Calculated properties

A (010)-oriented film of ordered CaSn0.5Ge0.5 (about 9 Å thick (on the ordered crystal's own axes)) was studied in r2SCAN, where its electronic DOS in a window of about ±0.2 eV centered on the Fermi energy equals 0.572 states/eV per atom.
Within optB88-vdW, the point defect As(Se) (site 3 of 6) in WMoTeSe3 (No. 1) (1 in 12) is found to have an energy of substitution of 1.38 eV.
Within PBE, LaScH4(11-20) surface (No. 166) (7.3 Å film) is found to have a z_max − z_min of the slab's atomic positions of 5.798 Å and a separation of the closest pair of atoms of 1.985 Å.
The neutral point defect V(Zr) in ZrRe2 (No. 194) (36-atom cell, Re-rich) was studied in r2SCAN, where its formation energy equals 3.26 eV.
A nanosheet of InTe (No. 160) (1 layer) was studied in PBEsol+D3(BJ), where its electron affinity χ equals 3.95 eV.
Within optB88-vdW, the neutral point defect V(P) (next to 2 In and 4 Y) in Y3InP4 (No. 221) (32-atom cell) is found to have an electronic DOS in a window of about ±0.4 eV centered on the Fermi energy of 0.254 states/eV per atom.
Ba3CaZn2N4 (Amm2) was studied in PBE (remark: doubtful: the cell and its end members may not have kept one structure), where its energy of mixing ΔE_mix (reference states: Ca2ZnN2 and Ba2ZnN2, both in space group I4/mmm) equals 62.72 meV per atom.
As measured, GaSe (phase not stated) has an ionisation energy of 5.4 eV. A nanosheet of gamma-GaSe (No. 160) (4 layers) was studied in r²SCAN+D3(BJ) (remark: doubtful), where its IP equals 5.50 eV.
P substituting for N in Ti2CN (I41/amd) (1 in 8) was studied in MACE-MPA-0 (machine-learned potential), where its energy of substitution equals 3.39 eV.
The neutral point defect S(Se) in ordered TiS1.5Se0.5 (No. 156) (24-atom cell, from the pure elements) was studied in PET-OMat-S (machine-learned potential) (remark: doubtful: it includes the strain energy of another functional's geometry), where its formation energy equals -0.31 eV.
Experimentally, YNbO4 (C2/c) has a volume of 12.36 Å³/atom (diffraction). YNbO4 (No. 13) was studied in PBEsol, where its V/N equals 12.0 Å³/atom.
Within PBE+D3(BJ), a nanosheet of BiAsSeTe2 (No. 160) (1 layer) is found to have an IP of 5.13 eV.